DFT results

According to r²SCAN+D4, Cr2K3P3S12 (P2_1/c) has a m_spin(Cr) of 2.72 Bohr magnetons. At the optB86b-vdW level, rutile CrO2 shows a m_spin(Cr) of 1.74 Bohr magnetons. At the B3LYP level, C15 Cr2Zr shows a m_spin(Cr) of 3.25 Bohr magnetons. According to r²SCAN+D3, A15 Cr3Ir has a m_spin(Cr) of 1.95 Bohr magnetons. At the optB88-vdW level, monoclinic CrS shows a m_spin(Cr) of 3.00 Bohr magnetons. In experiments on CrS (C2/c), the ordered moment is 3.4 μB (monoclinic, for Cr, neutron diffraction). At the optB88-vdW level, rock-salt CrN (Fm-3m) shows a m_spin(Cr) of 2.06 Bohr magnetons. Experimentally, CrN (Fm-3m) has an ordered moment of 2.4 μB (for Cr, in the orthorhombic phase below the Néel point, by neutron diffraction). According to r2SCAN, MgCr2O4 (Cmcm) has a m_spin(Cr) of 2.34 Bohr magnetons. In experiments on MgCr2O4 (I41/amd), the ordered moment is 1.94 μB (for Cr, neutron diffraction). At the r2SCAN level, Cr3Si (Pm-3n) shows a m_spin(Cr) of 0.99 Bohr magnetons. According to B3LYP, hexagonal CrH has a m_spin(Cr) of 3.05 Bohr magnetons. At the BEEF-vdW level, C6Cr23 (Fm-3m) shows a m_spin(Cr) of 0.00 Bohr magnetons. According to AM05, ZnCr2O4 (Fd-3m) has a m_spin(Cr) of 2.29 Bohr magnetons. According to RPBE, Ba3Cr2O8 (R-3m) has a m_spin(Cr) of 0.74 Bohr magnetons.